With EAM (force field), we obtain for MoAl5 in P321 a V/N of 17.0 Å³/atom. Experiment gives it a volume of 15.45 Å³/atom (diffraction).

With CHGNet 0.3.0 (machine-learned potential), we obtain for beta-Cr2N in P-31m a V/N of 9.6 Å³/atom. Measurements on it find a volume of 9.97 Å³/atom (diffraction).

Calculations on Ni3Pd6Sn2Bi in P3m1 with SevenNet-l3i5 (machine-learned potential) yield a V/N of 15.9 Å³/atom.

Calculations on TaNb3P4 in Cm with GGA-PBEsol yield a V/N of 15.5 Å³/atom.

Calculations on tau-MnAl in P4/mmm with MACE-MPA-0 (machine-learned potential) (remark: doubtful: it relaxed to a cell whose proportions differ from the given one's by over 8%) yield a V/N of 13.3 Å³/atom.

Calculations on Sb2B2N3P in R3m with r²SCAN+rVV10 yield a V/N of 12.2 Å³/atom.

Calculations on Ba2PtNi3 in R-3m (+1% uniaxial strain along [0001]) with PET-OMat-S (machine-learned potential) yield a V/N of 19.5 Å³/atom.

Calculations on Bi2O2Te in I4/mmm (+0.5% uniaxial strain along [110]) with GGA-PBEsol yield a V/N of 19.9 Å³/atom.

Calculations on Co2AlIn in P-3m1 with MACE-MPA-0 (machine-learned potential) yield a V/N of 13.4 Å³/atom.

Calculations on C4H5NO4S in P-1 (+1% isotropic strain within the (100) plane) with PET-MAD-S 1.6+D3(BJ) (machine-learned potential) yield a V/N of 10.0 Å³/atom. Measurements on unstrained C4H5NO4S (P-1) find a volume of 10.29 Å³/atom (150 K, diffraction).

Calculations on BaPdGa6 in P4/mmm with r²SCAN yield a V/N of 20.2 Å³/atom.

With EAM (force field), we obtain for Mo2Co3Al in Cmmm (remark: doubtful: it relaxed to a cell whose proportions differ from the given one's by over 8%) a V/N of 13.7 Å³/atom.

Calculations on Ga5P2As2Sb in C2 with r²SCAN yield a V/N of 22.8 Å³/atom.

With LDA, we obtain for CaCdZnSi2 in I-4m2 a V/N of 18.8 Å³/atom.

Calculations on LaNi2Sb2 in I4/mmm with r²SCAN yield a V/N of 20.6 Å³/atom.

Calculations on YCoRuGe2 in I-4m2 with AM05 yield a V/N of 16.3 Å³/atom.

Calculations on CsMnFeO6 in P-31m with GGA-PBEsol (remark: not the ground state; doubtful) yield a V/N of 14.9 Å³/atom.

With EAM (force field), we obtain for Pt2Al in Pnma (+1.2% isotropic strain within the (010) plane) (remark: doubtful: it relaxed to a cell whose proportions differ from the given one's by over 8%) a V/N of 15.1 Å³/atom.

With r²SCAN, we obtain for InAl2P3 in C2/m (at 1.5 GPa) a V/N of 22.1 Å³/atom.

With HSE, we obtain for Sr2LuBiO6 in C2/m (+0.8% isotropic strain within the (010) plane) a V/N of 14.7 Å³/atom.

With optB88-vdW, we obtain for SrO in P6_3/mmc a V/N of 20.5 Å³/atom. Measurements on SrO (Fm-3m) find a volume of 17.19 Å³/atom (298 K, diffraction).

With HSE06+D3(BJ), we obtain for C6H10S6 in C2 (P = 6 GPa) a V/N of 10.2 Å³/atom.

Calculations on RuPt6Ni in P4/mmm with HSE (remark: doubtful) yield a V/N of 14.8 Å³/atom.

Calculations on Ba2Au2Zn in C2/m (-0.8% isotropic strain within the (001) plane) with GGA-PBEsol yield a V/N of 28.5 Å³/atom.

Calculations on In2AlAs3 in Imm2 with GGA-PBEsol yield a V/N of 26.3 Å³/atom.

With r²SCAN+D3(BJ), we obtain for C14H8ClNO2 in P2_12_12_1 (P = 4.5 GPa) a V/N of 8.6 Å³/atom. In the lab, C14H8ClNO2 (P212121) at ambient pressure shows a volume of 10.99 Å³/atom (294 K, diffraction).

Calculations on YP5 in P21/m (+3% uniaxial strain along [100]) with r²SCAN yield a V/N of 20.8 Å³/atom.

With GGA-PBEsol, we obtain for Nb5Te4 in I4/m a V/N of 21.2 Å³/atom. In experiments on it, the volume is 21.63 Å³/atom (diffraction).

Calculations on NbMoSe4 in Pmma with rVV10 yield a V/N of 22.0 Å³/atom.

Calculations on CsCuBr2I in I4/mmm with r²SCAN yield a V/N of 34.1 Å³/atom.

Calculations on LaCoAuGa2 in P4/nmm with rVV10 yield a V/N of 19.8 Å³/atom.

Calculations on Pb2B2SiO7 in P-42_1m with SevenNet-0 (machine-learned potential) yield a V/N of 11.9 Å³/atom.